PbHf6Ta2Sb4S24 (P-31m) | r2SCAN meta-GGA | heat of formation -1.2 eV/atom
rhombohedral CsLa₂Y₂Te₅ (R3̄m) | r²SCAN+rVV10 | bulk modulus K 46 GPa
GaAl3N4 (P63mc), against: CdTe | G0W0@r²SCAN | computed QP gap at the G0W0 level 5.38 eV; vs experiment: Al0.75Ga0.25N (alloy, wurtzite, P63mc): band gap 5.25 eV (film, 300 K, deep-UV photoluminescence)
tetragonal UMgPt₆ (100) (P4/mmm) | RPBE | RPBE adsorption energy of H -0.47 eV | RPBE adsorption energy of S -1.20 eV | DFT-RPBE ΔΔE_ads(H − S) 0.73 eV